First-principles data

CdZnTe2 (I-42d) was studied in PET-MAD-S 1.6 (machine-learned potential), where its atomic volume equals 31.7 Å3/atom.
Within PET-OMat-S (machine-learned potential), AuZn5 (P-62m) is found to have an atomic volume of 15.3 Å3/atom.
Within HSE06, V5Al (Cmmm) (under 15 GPa pressure) is found to have an atomic volume of 12.5 Å3/atom.
Within PBEsol, W4Si3C (Fmm2) is found to have an atomic volume of 13.6 Å3/atom.
Within r2SCAN, ScNbO4 (C2/m) is found to have an atomic volume of 13.7 Å3/atom.
Within r2SCAN+D3(BJ), Ru2Cu3 (I4/mmm) is found to have an atomic volume of 12.2 Å3/atom.
NS2O (P-1) was studied in HSE06+D3(BJ), where its atomic volume equals 18.6 Å3/atom.
β-W (-0.5% [110] uniaxial strain) was studied in PBEsol, where its atomic volume equals 15.9 Å3/atom. In experiments on unstrained W (Pm-3n), the volume is 16.42 Å³/atom (diffraction).
K2AuCl4 (P4/mmm) was studied in HSE06, where its atomic volume equals 30.8 Å3/atom.
Within PBEsol+D3(BJ), GaAl2P3 (I-4m2) (under biaxial strain of -1% in the (001) plane) is found to have an atomic volume of 19.9 Å3/atom.
CO2 (P4_2/mnm) (under 2 GPa pressure) was studied in r2SCAN+D3(BJ), where its atomic volume equals 12.2 Å3/atom. When CO2 (Pa-3) at ambient pressure is measured, the volume is 14.82 Å³/atom (150 K, diffraction).
CdZn2SSe2 (Cm) (+2% [100] uniaxial strain) was studied in r2SCAN, where its atomic volume equals 23.6 Å3/atom.
Within r2SCAN+SOC, Mo2CuAl9 (P312) is found to have an atomic volume of 14.9 Å3/atom.
Within LDA, Sn3Pt2S8Se2 (P3m1) (remark: doubtful: it relaxed to a cell whose proportions differ from the given one's by over 8%) is found to have an atomic volume of 20.1 Å3/atom.
Within r2SCAN, Na2Pd3O4 (Immm) (-1% [001] uniaxial strain) is found to have an atomic volume of 12.1 Å3/atom.
Within HSE06, Zr2Cr3Ir (R-3m) is found to have an atomic volume of 15.1 Å3/atom.
Within HSE12, φ-AgIn2 (I4/mcm) is found to have an atomic volume of 22.6 Å3/atom. Experiment gives it a volume of 22.17 Å³/atom (diffraction).
SnSiGe2 (P3m1) (under 1.5 GPa pressure) was studied in GFN1-xTB (tight binding), where its atomic volume equals 25.0 Å3/atom.
CrMn2Ga (Fm-3m) was studied in PET-OMat-S (machine-learned potential), where its atomic volume equals 11.9 Å3/atom.
Zr2NbCN (C2) was studied in r2SCAN+SOC, where its atomic volume equals 14.1 Å3/atom.
Within PBEsol, K2NaSbS2Se2 (Fmm2) is found to have an atomic volume of 27.6 Å3/atom.
BaSr2Ca2Mg (I-4m2) was studied in HSE03, where its atomic volume equals 47.6 Å3/atom.
Within r2SCAN, InGa3P2As2 (R3m) is found to have an atomic volume of 22.8 Å3/atom.
Within PBEsol, HfZrTi2As2 (I4mm) (at 2.5 GPa) is found to have an atomic volume of 16.7 Å3/atom.